DFT results

GeBiSbTe4, sheet by DFT-LDA → length of lattice vector a 4.200 Å, mean NN distance 2.955 Å, vertical height h between the lowest and highest atoms 10.96 Å
Sb4P3I3 (Pm), at 1 GPa by MACE-MPA-0 (machine-learned potential) (remark: doubtful: it relaxed to a cell whose proportions differ from the given one's by over 8%) → mean atomic volume 32 Å³/atom
MoNbN$_2$ (P$\bar{6}$m2, #187), -1.6% [0001] uniaxial strain by DFT (PBE) → average DOS within approximately ±0.2 eV of the Fermi level 0.446 states/eV per atom, mean Fermi velocity ⟨v$_F$⟩ 4.045 10⁵ m/s, E(ε) − E(0) 4.555 meV per atom, applied uniaxial stress (σ > 0 for tension) -8.593 GPa
HfSeTe, sheet, under an in-plane biaxial strain of +0.75% by RPBE → E$_{vac}$ − E$_{VBM}$ 4.8 eV
ordered In$_{0.5}$Al$_{0.5}$Sb (Cm, #8), +1% [010] uniaxial strain by DFT-LDA → average DOS within approximately ±0.4 eV of the Fermi level 0.527 states/eV per atom
Au2AlSn (P-6m2), -2.25% uniaxial strain along [0001] by revPBE → average DOS within approximately ±0.2 eV of the Fermi level 0.299 states/eV per atom, mean Fermi velocity ⟨v$_F$⟩ 10.54 10⁵ m/s, E(ε) − E(0) 2.757 meV per atom, applied uniaxial stress (σ > 0 for tension) -2.193 GPa
indium(II) telluride (InTe) (P6$_3$/mmc, #194) by DFT-LDA → softest optical mode frequency at q = 0 (negative if unstable) 15.46 cm-1
HoNi3Ga2 (P-62m) by DFT (PBE) → length of lattice vector a 8.752 Å, unit cell dimension c 4.069 Å
V2MoReS8, sheet, +3% uniaxial strain in its plane, at right angles to a shortest lattice vector by DFT (PBEsol) → average DOS within approximately ±0.2 eV of the Fermi level 0.330 states/eV per atom
NiCu$_5$ (C2/m, #12), -0.75% isotropic strain within the (001) plane by PET-OMat-S (machine-learned potential) → mean atomic volume 11 Å³/atom
cubic perovskite CsCdF3 (Pm-3m) by DFT (r2SCAN) → G$_{Hill}$ 28.58 GPa, Hill-averaged Young's modulus 74.90 GPa, elastic constant C$_{11}$ 118.5 GPa, elastic constant C$_{12}$ 39.37 GPa, elastic constant C$_{44}$ 22.94 GPa [measured: shear modulus = 28.04 GPa (perovskite (cubic), 298 K, Hill average from single-crystal constants, ultrasonic pulse), C11 = 107.8 GPa (elastic wave velocities), C12 = 40.5 GPa (elastic wave velocities), C44 = 25 GPa (elastic wave velocities)]
Ag$_3$Al$_5$ (P4/mmm, #123) by DFT (r2SCAN) → mean atomic volume 17 Å³/atom